Simulation summary

| Compound | Space group | System | Method | Volume [Å³ per atom] | experimental value |
|---|---|---|---|---|---|
| Na4SeSO8 | #22 | -3.6% uniaxial strain parallel to [100] | r2SCAN+D3(BJ) | 13 | - |
| RbCs4F3Br2 | P4/mmm | - | PET-MAD-S 1.6+D3(BJ) (machine-learned potential) | 29 | - |
| SnHgSTe | #31 | - | rev-vdW-DF2 | 31 | - |
| InGa4AlP6 | #8 | - | DFT (PBEsol) | 21 | - |
| MgZnO2 | #31 | - | DFT (PBE) | 13 | - |
| TiGe | #216 | - | optB88-vdW | 25 | - |
| BaSrHfTiO6 | P4/mmm | - | MACE-MPA-0+D3(BJ) (machine-learned potential) | 13 | - |
| Cd2SSe | #8 | Cm ordered phase, 44% dissimilar pairs | Stillinger-Weber (force field) | 26 | - |
| LiCr2InF8 | I422 | - | MACE-MPA-0 (machine-learned potential) | 12 | - |
| HfTiN2 | #123 | - | WC | 11 | - |
| Ga5PAs4 | #160 | biaxially strained by +1.5% in the (0001) plane | GFN1-xTB (tight binding) | 24 | - |
| rock-salt ZrN | Fm-3m | -1.5% biaxial strain in the (001) plane | r2SCAN meta-GGA | 12 | unstrained ZrN (Fm-3m): volume = 11.99 Å³/atom (diffraction) |